Calculated properties

* wurtzite aluminum arsenide in P63mc, No. 186, Al_As[0], 72-atom cell: r2SCAN calculated largest E_g near the Fermi energy 1.184 eV, calculated energy gap between occupied and unoccupied states 0.000 eV; vs observed: undoped AlAs (F-43m): band gap = 2.16 eV
* Li3PS2Se2 in Fmm2: HSE06@PBE calculated largest E_g near the Fermi energy 3.244 eV, calculated energy gap between occupied and unoccupied states 3.244 eV
* ScAl3O6 in R3, No. 146, Cd_Sc, 1 in 4: HSE06 calculated largest E_g near the Fermi energy 6.147 eV, calculated energy gap between occupied and unoccupied states 0.000 eV, total spin magnetic moment of the cell 1 Bohr magnetons, maximum spin magnetic moment on a single atom 0.138 Bohr magnetons
* Li4ZrTiO6 in C2, No. 5: PBEsol calculated largest E_g near the Fermi energy 2.951 eV, calculated energy gap between occupied and unoccupied states 2.951 eV
* InGa5P3As3 in Pm: LDA calculated largest E_g near the Fermi energy 0.641 eV, calculated energy gap between occupied and unoccupied states 0.641 eV
* In2GaAlN4 in P3m1: HSEsol calculated largest E_g near the Fermi energy 1.739 eV, calculated energy gap between occupied and unoccupied states 1.739 eV
* zincblende aluminum nitride: PBEsol calculated largest E_g near the Fermi energy 3.192 eV, calculated energy gap between occupied and unoccupied states 3.192 eV; vs observed: band gap = 5.4 eV (zincblende, indirect)
* CaMg3H8 in Immm, No. 71, V_Mg[0] (site 1 of 2), 24-atom cell: mBJ calculated largest E_g near the Fermi energy 2.637 eV, calculated energy gap between occupied and unoccupied states 2.637 eV
* AgCd2CCl in Pm, No. 6, Ni_Ag, 1 in 6: r2SCAN+rVV10 calculated largest E_g near the Fermi energy 0.413 eV, calculated energy gap between occupied and unoccupied states 0.413 eV
* BiSb3Se2Te4, sheet: PBEsol calculated largest E_g near the Fermi energy 0.632 eV, calculated energy gap between occupied and unoccupied states 0.632 eV
* Cd6MgSeTe6 in Cm, No. 8, In_Cd (site 4 of 6), 16.7% In: rSCAN calculated largest E_g near the Fermi energy 0.479 eV, calculated energy gap between occupied and unoccupied states 0.000 eV
* cubic zinc(II) sulfide: HSE06@PBE calculated largest E_g near the Fermi energy 3.397 eV, calculated energy gap between occupied and unoccupied states 3.397 eV; vs observed: band gap = 3.6 eV (β, 0 K)